## Cr3Fe2Pt [P3m1]
DFT-r2SCAN results
remark: doubtful
magnetic moment: 1.40 μB/atom

## Co2Pt5Ni3 [C2/m], +1.6% biaxial strain in the (001) plane, other dimensions held
DFT-PBEsol results
magnetic moment: 0.79 μB/atom

## MnRuNi2Al4 [P4/mmm]
HISS results
magnetic moment: 0.38 μB/atom

## Sr2FeCrSe6 [Fm-3m]
LAK results
magnetic moment: 0.75 μB/atom

## Zn2MnPN4 [Amm2]
r²SCAN-L results
magnetic moment: 0.00 μB/atom

## ZrMnGaC [P-6m2]
DFT-PBEsol results
magnetic moment: 0.32 μB/atom

## MgRh4CoGa2 [P4/mmm], +3.6% shear, axes [001] and [110]
DFT-PBEsol results
magnetic moment: 0.39 μB/atom

## CaCu3O4 [Cmmm], -1.5% strain applied along the [010] axis
WC results
magnetic moment: 0.00 μB/atom

## RuCrSb2 [Pmc2_1], up-down-up-down spin configuration
WC results
magnetic moment: 0.00 μB/atom

## DyCu2Si2 [I4/mmm], +2% strain applied along the [001] axis
DFT (LDA) results
magnetic moment: 0.94 μB/atom

## CrTl [Fd-3m]
r²SCAN+SOC results
magnetic moment: 0.00 μB/atom

## Sc4CoCu3 [P4/mmm], (001) plane strained biaxially by -3.6%
DFT-PBEsol results
magnetic moment: 0.03 μB/atom

## RhFe7 [Fm-3m]
r²SCAN-L results
magnetic moment: 2.48 μB/atom

## Ca2Co3Cd [R-3m], 120-degree spin ordering
DFT (LDA) results
magnetic moment: 0.00 μB/atom

## Rh2CoSn [I4/mmm]
DFT-HSE06 results
magnetic moment: 0.60 μB/atom
experimental value: saturation moment per atom = 0.61 μB

## Fe3Al2Si [P-3m1], (0001) plane strained biaxially by +2%
r²SCAN+SOC results
remark: doubtful
magnetic moment: 0.18 μB/atom

## Ca2RuSbO6 [C2/m], cell parameters taken from Ca2RuBiO6
MS-PBEl results
magnetic moment: 0.10 μB/atom

## MnFe5Ni2 [I4/mmm]
LAK results
magnetic moment: 2.33 μB/atom

## Sr2UMnO6 [Fm-3m]
DFT-r2SCAN results
magnetic moment: 0.50 μB/atom

## TiCo4Ir3 [I4/mmm], pressure: 9 GPa
DFT-r2SCAN results
remark: doubtful
magnetic moment: 1.13 μB/atom

## Co3Ni2AgIn2 [R3m], cell parameters taken from Pd3Ni2AgIn2
DFT-PBEsol results
magnetic moment: 0.64 μB/atom

## Sr2Cr2O5 [Pmmm], cell parameters taken from Sr2Ti2O5
DFT (LDA) results
magnetic moment: 0.58 μB/atom

## Co3N [P6322], -0.5% biaxial strain in the (11-20) plane
DFT-HSE06 results
magnetic moment: 1.00 μB/atom

## Co4AgPd [P4/mmm]
optB88-vdW results
magnetic moment: 1.16 μB/atom

## MgFeCu2N [P4/mmm]
PBEsol+SOC results
magnetic moment: 0.00 μB/atom

## C10H10FeN4O10 [P-1], pressure: 1.5 GPa
rev-vdW-DF2+SOC results
magnetic moment: 0.11 μB/atom

## CsK2Cr3Te6 [C2/m], ferromagnetic order
DFT-r2SCAN results
magnetic moment: 0.75 μB/atom

## Rb2MnH4 [I4/mmm]
PBEsol+SOC results
remark: not the ground state
magnetic moment: 0.61 μB/atom

## IrF4 [Fdd2], (100) plane strained biaxially by +0.5%
DFT-HSE06 results
magnetic moment: 0.20 μB/atom

## CaFeSi2O6 [C2/c], spins ferromagnetic
PBEsol+U results
magnetic moment: 0.40 μB/atom

## half-Heusler TbPtBi, cell parameters taken from TbPtSb
PBEsol+U+SOC results
magnetic moment: 1.98 μB/atom

## Fe2Si [P-3m1], +1.6% [0001] uniaxial strain, lateral dimensions fixed
OFR2 results
magnetic moment: 0.67 μB/atom